Calculated properties

ZnCl2 [P42/nmc] | HISS | computed bandgap: 6.14 eV
NbTaHfC2 [Imm2, #44], +1% biaxial strain in the (001) plane | hybrid DFT (HSE06) | volume: 13.9 Å³/atom
CuHg2GaSe4 [I-42m] | DFT (LDA) | volume: 24.3 Å³/atom
La5Nb2O12 [C2/m] | DFT-PBEsol | bulk modulus K: 143 GPa
SnSrBaS4 [Ama2, #40] | DFT-PBEsol | directional harmonic mean hole mass ⟨1/mh*⟩⁻¹: 0.656 mₑ | G_VRH: 16.78 GPa | E_VRH: 42.92 GPa | highest phonon frequency at q = 0 for the cell used in the calculation: 344.8 cm⁻¹ | ΔE_mix vs. Ama2 Sr2SnS4 and Ama2 Ba2SnS4: -3.151 meV/atom | Voigt-Reuss-Hill Poisson ratio ν_VRH: 0.279
Hf3NbC2N2 [P4/mmm] | PBEsol+DMFT | long-time d-shell moment in the paramagnet (maximum over sites): 0.092 μ_B | largest equal-time local magnetic moment of any d shell: 1.649 μ_B | ratio of the quasiparticle effective mass to the band mass: 1.038
ScY3O6 [R-3, #148] | DFT (r2SCAN) | wavenumber of the lowest-lying optical phonon at the Brillouin zone centre (negative if imaginary): 108.1 cm⁻¹ | relative permittivity εr (electronic contribution, averaged over directions): 3.857 | long-wavelength index of refraction (isotropic average): 1.964 | birefringence Δn (ne − no): -0.020
MgCdZn4Se4STe [P1] | WC | directional harmonic mean hole mass ⟨1/mh*⟩⁻¹: 0.287 mₑ
Cr3WSb8 [P422], -3.6% biaxial strain in the (110) plane | optB88-vdW | magnetization M: 0.64 μ_B/atom
In2ZnSe4 [P-42m, #111] | DFT-PBEsol | Debye temperature from elastic constants: 213.8 K
TlLaSSe [P-6m2, #187] | B1WC | computed bandgap: 2.49 eV
Pd2B [Pnnm, #58] | optB88-vdW | volume: 13.0 Å³/atom [measured: volume 12.47 Å³/atom (diffraction)]
TlAlO2 [P63/mmc] | vdW-DF2 | DOS near EF (about ±0.2 eV): 0.209 states/eV per atom
Sn2ZrS4Se2 [P3m1, #156], at 4 GPa | B1WC | computed bandgap: 1.18 eV
CaCo2SiPb [I4mm, #107] | HISS | DOS near EF (about ±0.2 eV): 0.199 states/eV per atom
NaClF6 [R-3, #148] | PBEsol+D3(BJ) | computed minimum direct band gap: 3.000 eV